Computed values

compound & symmetry & case & theory & remark & result & observed \\
\hline
B$_{2}$AlAsSb$_{2}$ & P3m1, #156 & substitutional Se on the Sb site (4-fold site), on 1 of 8 sublattice sites & MACE-MPA-0 (machine-learned potential) & - & substitutional energy 0.2 eV & - \\
SnGe$_{6}$Si & P3m1, #156 & substitutional Ga on the Sn site, on 1 of 4 sublattice sites & r2SCAN+rVV10 & doubtful: it includes the strain energy of another functional's geometry & substitutional energy -0.4 eV & - \\
Ir$_{2}$Ni & - & (0001)-oriented film, t$_{film}$ ≈ 13 Å, surface ∥ parent {111}_cubic, outermost Ir → Ru & GGA-PBE & - & spin polarization near the Fermi level 0.98 % & - \\
(001)-oriented CrB-type CaSi surface & - & 5.8 Å thin film & r²SCAN & doubtful: it includes the strain energy of another functional's geometry & specific surface energy 1.0 J m⁻² & - \\
TiGeO$_{4}$ & Cmmm, #65 & neutral vacant O site (next to 1 Ge and 2 Ti), calculated in a cell of 24 atoms & HSE & - & calculated widest gap in the density of states around E$_{F}$ 2.368 eV; calculated energy gap between occupied and unoccupied states 2.368 eV & - \\
Pd$_{2}$Ni$_{2}$SiGe$_{3}$ & Pm, #6 & +3% biaxial strain in the (001) plane, indexed on the ordered cell & GGA-PBEsol & - & average DOS within approximately ±0.4 eV of the Fermi level 0.297 states/eV per atom & - \\
Al$_{3}$As$_{2}$Sb & Imm2, #44 & - & GGA-PBEsol & - & unit cell dimension a 4.134 angstrom; b 12.39 angstrom; lattice constant c 5.835 angstrom; crystal density 3.918 g/cm3; mean nearest-neighbour (NN) spacing 2.492 angstrom; closest atom–atom distance 2.464 angstrom & - \\
PdAl$_{2}$ & Fm$\bar{3}$m, #225 & - & LDA (VWN) & - & calculated VBM–CBM gap 0.0 eV & - \\
AlTaO4 & C2/m & (100) surface, 11.6 Å film & HSE06@PBE & - & calculated lowest direct bandgap 5.934 eV & - \\
RuNi$_{2}$Si$_{6}$ & P$\bar{3}$m1, #164 & - & PET-OMat-S (machine-learned potential) & - & elastic stiffness constant C$_{44}$ 32.66 GPa; Hill-averaged Poisson ratio 0.403; polycrystalline longitudinal sound velocity 6.160 km s⁻¹; transverse elastic wave velocity in the polycrystal 2.482 km s⁻¹; Debye temperature derived from elastic moduli 347.4 K & - \\
6R-PbI$_{2}$ & R$\bar{3}$m, #166 & ultrathin sheet, 4 layers thick & PBE+D3(BJ) & - & ionization potential 6.1 eV & - \\
FeIn$_{2}$S$_{4}$ & I4$_{1}$/amd, #141 & substitutional O on the S site, on 1 of 16 sublattice sites & r²SCAN & - & average DOS within approximately ±0.4 eV of the Fermi level 0.235 states/eV per atom; spin polarization near the Fermi level -99.78 %; net spin magnetization integrated over the cell 16 Bohr magnetons; max. atomic spin moment m$_{s}$ 3.217 Bohr magnetons & - \\
Cu$_{3}$Ru & Pm$\bar{3}$m, #221 & - & DFT-LDA & doubtful: it includes the strain energy of another functional's geometry & enthalpy of mixing ΔH$_{mix}$ with respect to pure Fm$\bar{3}$m copper and Fm$\bar{3}$m ruthenium 278.2 meV per atom & - \\
TaTi$_{3}$Si$_{4}$ & Pmmm, #47 & neutral N interstitial defect, calculated in a cell of 32 atoms & r²SCAN & - & average DOS within approximately ±0.4 eV of the Fermi level 0.524 states/eV per atom & - \\
(100)-oriented ZrO$_{2}$ surface & P4$_{2}$/nmc, #137 & 9.0 Å thin film & r²SCAN & - & ionization potential 5.3 eV & - \\
Te & Pm$\bar{3}$m, #221 & - & SevenNet-0 (machine-learned potential) & - & cell volume per atom 33 A^3/atom & Te (P3121): volume 33.99 Å³/atom (diffraction) \\